Calculated properties

Q: What does PBEsol give for BaIr2BP (I4mm, #107)?
A: The ω_log is 18.7 meV and the λ × mean-squared phonon energy is 198 meV².

Q: What does r²SCAN give for K2SnCl2F4 (I4/mmm)?
A: The maximum phonon frequency ω_max at the Gamma point (no NAC) is 535 cm⁻¹, the wavenumber of the most intense Raman band in the 120–400 cm⁻¹ region is 272 cm⁻¹, the scattering efficiency S of the strongest band at Raman shifts from 120 to 400 cm⁻¹ is 53.0 10⁻⁹ per cm and steradian, the total Raman dS/dΩ (non-LO modes, 120–400 cm⁻¹) is 72.1 10⁻⁹ per cm and steradian and the fraction of the full spectrum's integrated Raman intensity due to the strongest line from 120 to 400 cm⁻¹ is 32 %.

Task: estimate the PBE result for NaCaCd2 (Fm-3m, #225).
Answer: ρ 4.31 g/cm³, energy relative to competing phases 73 meV/atom, cohesion energy 1.31 eV per atom and D(E_F) 0.75 per eV per atom

Task: estimate the a learned potential, Reuss's bound at 300 K, on a structure that the potential relaxed and DFT didn't result for LuGaTe2 (Fd-3m).
Answer: Reuss bulk modulus at 300 K from a machine-learning interatomic potential 37.8 GPa

Task: estimate the PBE result for ThMoB2 (Pnma, #62).
Answer: net magnetization 0.00 μB/atom

Task: estimate the HSE06 result for Ba2ZrPoO6 (R-3).
Answer: calculated band gap 3.79 eV

Task: estimate the LDA result for Th5SbTe4 (I4/m, #87) (compare: mixture).
Answer: V_0 (LDA) 30.02 A^3/atom and LDA formation energy -1.030 eV per atom

Task: estimate the r²SCAN+rVV10 result for Sn2P2Se6 (tin hexaselenohypodiphosphate) (P21/c, #14).
Answer: V/N 25.9 A^3/atom
As measured, it has a volume of 25.23 Å³/atom (diffraction).